crystal  space group  case  method  remark  result  measured
BaSb2  P6/mmm  -  DFT-r2SCAN  -  heat of formation -0.78 eV atom⁻¹  -
cubic boron phosphide  -  [111] axis strained uniaxially by -1.5%  PBE+D3  -  mean atomic volume 11.6 Å3/atom  unstrained BP (F-43m): volume 11.77 Å³/atom (diffraction)
Sr2BaP2O8  R-3m  -  DFT-PBE  -  unit-cell parameter a 5.520 Å; cell parameter along the c axis 20.50 Å; density ρ 4.628 g/cc; average nearest-neighbor distance ⟨d_NN⟩ 1.804 Å; min. P–1NN distance 1.554 Å; largest P–ligand distance in the first coordination shell 1.563 Å  -
Li2IrReO6  R3  -  SevenNet-0 (machine-learned potential)  -  VRH shear modulus G 63.16 GPa; VRH Young's modulus 163.3 GPa; C11 207.8 GPa; C12 77.14 GPa; C13 103.8 GPa; C33 195.9 GPa  -
Ag3Co3Fe2  P4mm  [001] axis strained uniaxially by +1.5%  r2SCAN+rVV10  -  total magnetic moment per atom 1.42 μB/atom  -
CoPtFeMn  Pmmm  +1% biaxial strain in (100), no Poisson relaxation  DFT-PBEsol  -  DOS within ~0.4 eV of E_F 1.152 states/eV per atom; max. atomic spin moment m_s 2.811 Bohr magnetons  -
ordered In0.5Ga0.5Se  -  2D sheet, in-plane ε_xx = ε_yy = +1.5%  optB86b-vdW  -  strain energy 3.295 meV atom⁻¹; average in-plane stress σ_2D (+ tensile, − compressive) 1.074 N/m  -
iron  I4/mmm  -  PBE+rVV10L  -  theoretical energy band gap 0.00 eV  Fe (Im-3m): band gap 0 eV (a metal, no gap)
InTlP2  P4/mmm  -  DFT (LDA)  -  DOS within ~0.2 eV of E_F 0.368 states/eV per atom; average v_F 8.620 10⁵ m/s  -
MnB4  Immm  spins alternating (001) planes  DFT (LDA)  doubtful  DOS within ~0.4 eV of E_F 0.211 states/eV per atom  -
Cu5Ni  C2/m  biaxial ε_∥ = -0.75%, (001) plane  DFT (LDA)  -  DOS within ~0.2 eV of E_F 0.398 states/eV per atom; strain energy 1.418 meV atom⁻¹; ⟨σ_∥⟩ (tension positive) -2.858 GPa  -
NbHfN2  P-6m2  [11-20] axis strained uniaxially by +2%  SevenNet-0 (machine-learned potential)  -  mean atomic volume 11.3 Å3/atom  -
Ge5As3  Pm-3m  -  WC  doubtful  DOS within ~0.2 eV of E_F 0.518 states/eV per atom  -
SnCdAg2  P3m1  -  MACE-MPA-0 (machine-learned potential)  -  C11 63.67 GPa; C12 45.09 GPa; C13 40.31 GPa; C33 59.89 GPa; C44 -3.38 GPa  -
Al2ScGaO6  R3  -  DFT (LDA)  -  theoretical energy band gap 4.55 eV  -
TaNbO5  P21/m  +1.6% biaxial strain in the (001) plane, other dimensions held  HSE06@PBE  -  theoretical energy band gap 4.17 eV  -
Zr2LaKO6  I-42m  biaxial ε_∥ = -1.2%, (001) plane  SevenNet-l3i5 (machine-learned potential)  -  strain energy 3.357 meV atom⁻¹; ⟨σ_∥⟩ (tension positive) -3.161 GPa  -
CsScCl3  P63/mmc  -  DFT-r2SCAN  doubtful: it includes the strain energy of another functional's geometry  heat of formation -2.31 eV atom⁻¹  -
ordered MoSSe0.75Te0.25  Pm  -  r2SCAN+rVV10  doubtful  electron effective mass 0.60 m0  -
ordered TiTa0.5Nb0.5Ru2  P4/mmm  -  LDA (VWN)  doubtful  DOS within ~0.2 eV of E_F 0.880 states/eV per atom  -
ScInAsI  P-6m2  at a pressure of 3 GPa  rev-vdW-DF2  -  mean atomic volume 28.3 Å3/atom  -
AlMgSi  P4/nmm  -  DFT-r2SCAN  without LO-TO splitting  highest phonon wavenumber at q = 0 (without LO–TO splitting) 360 cm⁻¹  -
ordered Ge0.25Si0.75  P2/m  biaxial ε_∥ = +0.8%, (001) plane  PET-MAD-S 1.6 (machine-learned potential)  -  mean atomic volume 21.0 Å3/atom  -
ordered Sn0.25Ge0.75Te0.25Se0.75  Pm  biaxial ε_∥ = +1.6%, (001) plane  rVV10  -  largest Te–ligand distance in the first coordination shell 2.861 Å  -